Computed values

Hf₃NbO₈ (Pm3̄m, cubic), +1.5% biaxial strain parallel to (001) by DFT-PBEsol (remark: doubtful: the average over energy may be far from the value at the Fermi level itself, and can even change the other way) → DOS near EF (about ±0.4 eV) 0.327 states/eV per atom
TiSnS4 (P-3m1), +2.4% biaxial strain in the (0001) plane by PBE+D3(BJ) → lattice parameter a 3.615 Å, c lattice constant 11.14 Å, mass per unit volume 3.883 g cm⁻³, mean distance to the closest neighbouring atom 2.518 Å, minimum distance from Ti to its nearest neighbors 2.470 Å, distance from titanium to the furthest atom in its first coordination sphere 2.470 Å
NbTa₂O₆ (P3̄m1, trigonal), +1.2% biaxial strain parallel to (0001) by CHGNet 0.3.0 (machine-learned potential) → elastic strain energy 2.089 meV per atom, average in-plane normal stress (+ tensile, − compressive) 2.388 GPa
HfC (P6₃/mmc, hexagonal) by PET-MAD-S 1.6 (machine-learned potential) → formation energy per atom -0.9 eV per atom [observed: HfC (Fm-3m): formation enthalpy = -230.1 kJ/mol (298 K)]
Ga₃AsSb₂ (Imm2, orthorhombic) by DFT-PBEsol → B0 56 GPa
ScAuCdAl (F4̄3m, cubic) by DFT (LDA) → mean atomic volume 18 A^3/atom
LaZn₃PAs₂ (P6̄m2, hexagonal) by DFT-PBE (remark: doubtful: it includes the strain energy of another functional's geometry) → formation energy per atom -0.3 eV per atom
YNbO₄ (P2₁/c, monoclinic) by DFT-PBE → calculated minimum direct band gap 2.183 eV [observed: YNbO4 (C2/c): band gap = 4.1 eV (powder, absorption edge and luminescence excitation)]
BiCuSO (P4/nmm), on the lattice of BiCuSeO by DFT (LDA) → calculated VBM–CBM gap 0.3 eV [observed: unstrained BiCuSO (P4/nmm): band gap = 1.07 eV (powder, infrared diffuse reflectance)]
ordered In₀.₈Al₀.₂Sb (Imm2, orthorhombic) by PET-OMAD-S (machine-learned potential) → Debye temperature from elastic wave velocities 202.3 K
CaTiCd₄Sb₄ (P2/m, monoclinic), uniaxial [010] strain of -2.4% by DFT-PBE → calculated VBM–CBM gap 0.0 eV
HfZr₂N₃ (P2/m, monoclinic), +1.5% biaxial strain parallel to (001) by SevenNet-0 (machine-learned potential) → elastic strain energy 5.453 meV per atom, average in-plane normal stress (+ tensile, − compressive) 4.784 GPa